First-principles data

crystal & symmetry & system & observed & theory & remark & result \\
\hline
CdPb$_3$O$_4$ & - & freestanding sheet, +2.4% biaxial strain in its plane & - & HSE06@PBE & doubtful & CBM depth below vacuum 2.60 eV \\
Pb2CGe & P3m1 & - & - & LDA & - & bulk modulus 66 GPa \\
RuSTe & Cm, #8 & - & - & PET-OMat-S (machine-learned potential) & - & ΔE$_f$ -0.23 eV per atom \\
Ge$_2$BiSbTe$_5$ & R3m, #160 & - & - & r²SCAN+rVV10 & doubtful: the gap is so narrow that the bands may be inverted & reciprocal of the direction-averaged inverse hole effective mass 0.610 m_0 \\
SnSiGe2 & P3m1 & P3m1 order with 75% unlike pairs & - & PBEsol & - & average volume per atom 24.8 Å^3/atom \\
Sc6AlN7 & R-3m & - & - & LDA & - & average volume per atom 10.5 Å^3/atom \\
ordered Ge$_{0.2}$Si$_{0.8}$ & Imma, #74 & - & - & PBE & - & reciprocal of the direction-averaged inverse hole effective mass 0.193 m_0 \\
BaCaZr2O6 & I-42m & - & - & r2SCAN & - & average volume per atom 14.0 Å^3/atom \\
AuIn & Fm-3m & - & - & PBE & doubtful & average electron speed at the Fermi level 13.12 10⁵ m/s \\
CuAu-ordered AlGaAs2 & P-4m2 & - & - & PBE & - & lowest zone-center optical phonon frequency (negative if imaginary) 86.31 cm⁻¹ \\
orthorhombic GeS & Pnma & -2.4% biaxial strain in the (100) plane & unstrained GeS (orthorhombic layered, Pnma): hole mass = 1.59 m_e (along b, 77 K, ARPES) & GLLB-SC & - & reciprocal of the direction-averaged inverse hole effective mass 0.355 m_0 \\
Sn$_2$Pb$_3$Si$_3$ & R3m, #160 & - & - & PET-OMAD-S (machine-learned potential) & - & single-crystal elastic constant C44 15.99 GPa \\
FeTaSe$_4$ & - & freestanding sheet, +1.2% uniaxial strain along a shortest lattice vector & - & PET-MAD-S 1.6 (machine-learned potential) & - & lowest zone-center optical phonon frequency (negative if imaginary) 64.82 cm⁻¹ \\
Sc2HfNbAg4 & Pmm2 & - & - & PBE & doubtful: it includes the strain energy of another functional's geometry & ΔE$_f$ 0.03 eV per atom \\
SrCaPI & Pmm2 & - & - & GW (G0W0 from PBE) & - & calculated bandgap 1.76 eV \\
BiVO4 & Cmmm & - & - & MACE-MPA-0 (machine-learned potential) & doubtful: it relaxed to a cell whose proportions differ from the given one's by over 8% & lowest zone-center optical phonon frequency (negative if imaginary) -54.90 cm⁻¹ \\
LaLuAl$_2$O$_6$ & I$\bar{4}$2m, #121 & at 1.5 GPa & - & SevenNet-0 (machine-learned potential) & without LO-TO splitting & highest-frequency Γ mode without LO–TO splitting 747 cm⁻¹ \\
Hf2SeSCl4 & P4/mmm & - & - & PET-MAD-S 1.6 (machine-learned potential) & - & shear modulus (VRH average) 30.67 GPa; Hill-averaged Young's modulus 78.24 GPa; single-crystal elastic constant C11 120.4 GPa; single-crystal elastic constant C12 12.68 GPa; single-crystal elastic constant C13 18.50 GPa; single-crystal elastic constant C33 198.4 GPa \\
FeCoB$_2$ & Amm2, #38 & -2% uniaxial strain along [100] & - & SevenNet-0 (machine-learned potential) & - & elastic strain energy 1.538 meV per atom; uniaxial stress σ (positive in tension) -2.830 GPa \\
Be$_3$CS & P3m1, #156 & -1.2% biaxial strain in the (0001) plane & - & PBE+D3(BJ) & - & elastic strain energy 3.622 meV per atom; average in-plane stress (σ$_{xx}$ + σ$_{yy}$)/2 (tensile > 0) -4.806 GPa \\
PtPdSi2 & Pmn21 & - & - & PBEsol & - & average volume per atom 14.7 Å^3/atom \\
Zn$_2$MnFe$_3$O$_8$ & C2/m, #12 & - & - & PBE+U & - & maximum atom-resolved spin moment 4.290 μB \\
Ti$_5$C$_2$N$_3$ & R$\bar{3}$m, #166 & -2% biaxial strain in the (0001) plane & - & MACE-MPA-0 (machine-learned potential) & - & average volume per atom 9.6 Å^3/atom \\
ordered W$_{0.5}$Mo$_{0.5}$Se$_2$ & P$\bar{6}$m2, #187 & - & - & r²SCAN+rVV10 & doubtful: it includes the strain energy of another functional's geometry & ΔE$_f$ -0.67 eV per atom \\